{"compound": "CdIn2GeAs4", "space_group": "I-42m", "method": "GGA-PBEsol", "single-crystal elastic constant C44 [GPa]": 36.37, "isotropic Poisson ratio (VRH)": 0.298, "polycrystalline longitudinal sound velocity [km s⁻¹]": 4.107, "v_t (polycrystal) [km s⁻¹]": 2.205, "elastic-constant Debye temperature T_D [K]": 245.6}
{"compound": "RbICl₂", "space_group": "P6₃/mmc", "method": "r2SCANh+SOC", "average volume per atom [Å³/atom]": 46.8}
{"compound": "Sc₂AlN₃", "space_group": "P2₁/m", "method": "r²SCAN", "heat of formation [eV per atom]": -1.88}
{"compound": "NiWO4", "space_group": "P2/c", "method": "HISS", "remark": "not the ground state", "calculated electronic band gap [eV]": 4.51, "lab value": "band gap = 3.0 eV (monoclinic wolframite, powder, 300 K, optical absorption)"}
{"compound": "Mg₂Sn₂P₃As", "space_group": "C2", "system": "(001) biaxial strain, ε = +2.25%", "method": "HISS", "average volume per atom [Å³/atom]": 25.9}
{"compound": "BiSbSTeSe", "space_group": "Cm", "method": "B1WC", "calculated direct gap E_g,dir [eV]": 0.707}
{"compound": "Hf₃TaN", "space_group": "Pm3̄m", "method": "HISS+SOC", "average DOS within approximately ±0.2 eV of the Fermi level [states/eV per atom]": 0.320}
{"compound": "Zr₂Ti₂PbP", "space_group": "I4mm", "method": "GGA-PBEsol", "remark": "without LO-TO splitting", "highest-frequency Γ mode without LO–TO splitting [cm-1]": 340}